First-principles data

PBEsol run on orthorhombic KLaTi2O6 in Pmm2, No. 25 finished: volume per atom = 11.8 Å^3/atom
PET-OMat-S+D3(BJ) (machine-learned potential) run on trigonal ordered HfS0.5Se1.5 in P3m1, No. 156 finished: volume per atom = 23.6 Å^3/atom
PBEsol run on tetragonal WO3 in P-421m, No. 113 finished: volume per atom = 13.9 Å^3/atom; vs experimental value: WO3 (P21/c): volume 13.22 Å³/atom (diffraction)
LDA run on trigonal PtZrSe4 in P-3m1, No. 164 finished: volume per atom = 21.4 Å^3/atom
SCAN run on simple cubic Si finished: volume per atom = 15.8 Å^3/atom; vs experimental value: Si (Fd-3m): volume 20.02 Å³/atom (298 K, diffraction)
PET-OMat-S (machine-learned potential) run on tetragonal NbWO5 in I4mm, No. 107 finished: volume per atom = 19.3 Å^3/atom
PET-OMat-S (machine-learned potential) run on orthorhombic TiTa2NbO8 in Cmmm, No. 65 finished: volume per atom = 11.8 Å^3/atom
PET-OMat-S (machine-learned potential) run on monoclinic GeSiSb2O in Cc, No. 9 finished: volume per atom = 25.6 Å^3/atom
PBEsol run on hexagonal La2O3 in P-3m1, No. 164, -2.4% biaxial strain in the (0001) plane finished: volume per atom = 15.7 Å^3/atom; vs experimental value: unstrained La2O3 (Ia-3): volume 18.62 Å³/atom (diffraction)
PBE run on trigonal SrGeTeO6 in P312, No. 149 finished: volume per atom = 14.0 Å^3/atom; vs experimental value: volume 13.34 Å³/atom (diffraction)
LDA run on orthorhombic ScSbSe3 in Immm, No. 71, at 4 GPa finished: volume per atom = 22.0 Å^3/atom
SCAN run on LaNi2P2 in I4/mmm, +1% uniaxial strain along [110] (remark: doubtful: it relaxed to a cell whose proportions differ from the given one's by over 8%) finished: volume per atom = 15.8 Å^3/atom; vs experimental value: unstrained LaNi2P2 (I4/mmm): volume 15.47 Å³/atom (diffraction)
PET-OMat-S (machine-learned potential) run on tetragonal PbHfO3 in P4mm, No. 99 finished: volume per atom = 14.5 Å^3/atom; vs experimental value: PbHfO3 (Pbam): volume 13.97 Å³/atom (diffraction)
PBE run on zinc-blende CdS in F-43m, No. 216, at 1 GPa finished: volume per atom = 25.6 Å^3/atom; vs experimental value: CdS (F-43m) at ambient pressure: volume 24.81 Å³/atom (diffraction)
RPBE run on Zn3As2 in Pn-3m, at 6 GPa (remark: doubtful: the pseudopotential, basis or grid may have caused an error) finished: volume per atom = 19.7 Å^3/atom; vs experimental value: Zn3As2 (Pn-3m) at ambient pressure: volume 19.61 Å³/atom (diffraction)
PBEsol run on monoclinic Mg2GaAl3O8 in Cm, No. 8, +2.4% uniaxial strain along [010] finished: volume per atom = 10.1 Å^3/atom
LDA run on chalcopyrite MgSiN2 in I-42d, No. 122, -3.6% biaxial strain in the (001) plane finished: volume per atom = 10.1 Å^3/atom
PBE run on orthorhombic ordered In0.8Ga0.2Sb in Imm2, No. 44, -1.2% uniaxial strain along [001] finished: volume per atom = 35.0 Å^3/atom
SevenNet-0+D3(BJ) (machine-learned potential) run on trigonal Bi5AsSe3Te3 in P3m1, No. 156 finished: volume per atom = 30.1 Å^3/atom
r2SCAN+rVV10 run on rhombohedral HfZr2NbO8 in R-3m, No. 166, at 7.5 GPa finished: volume per atom = 10.4 Å^3/atom
LDA run on zinc-blende GaSb in F-43m finished: volume per atom = 27.7 Å^3/atom
MACE-MPA-0 (machine-learned potential) run on orthorhombic SrPbZr2O6 in Pmm2, No. 25 finished: volume per atom = 15.1 Å^3/atom
r2SCAN run on tetragonal BaCdBiF in P4/nmm, No. 129 finished: volume per atom = 27.0 Å^3/atom
SevenNet-0 (machine-learned potential) run on rhombohedral Mg2SnSiO6 in R3, No. 146, +3% biaxial strain in the (0001) plane finished: volume per atom = 10.8 Å^3/atom